DFT results

PBE0 run on ordered Sc₀.₅Ga₀.₅N (P4/mmm) finished: calculated Eg = 1.3 eV
DFT (PBEsol) run on YErV₂O₈ (I-4), +3% biaxial strain in the (001) plane finished: atomic volume = 12 A^3/atom
DFT (r2SCAN) run on Ba2TiRuO6 (P4/mmm) (remark: doubtful) finished: net magnetic moment μ = 0.2 μB per atom
SevenNet-l3i5 (machine-learned potential) run on ordered GaSb₀.₇₅P₀.₂₅ (P-43m) finished: ΔEf = -0.2 eV/atom
DFT (PBE) run on Mn3IrN (P-4m2) finished: atomic volume = 12 A^3/atom; vs lab value: Mn3IrN (Pm-3m): volume = 11.98 Å³/atom (diffraction)
DFT (PBE) run on KYHf₂O₆ (Fm-3m) finished: frequency of the lowest Γ-point optical mode (negative values denote imaginary frequencies) = -289.4 cm⁻¹
MACE-MPA-0 (machine-learned potential) run on GeIn₂Te₄ (I-4m2), at 2 GPa finished: atomic volume = 30 A^3/atom
rigid-ion Morse (force field) run on Zr₃GeO₈ (I-42m), +1.6% biaxial strain in the (001) plane finished: atomic volume = 11 A^3/atom; vs lab value: unstrained Zr3GeO8 (I-42m): volume = 10.91 Å³/atom (diffraction)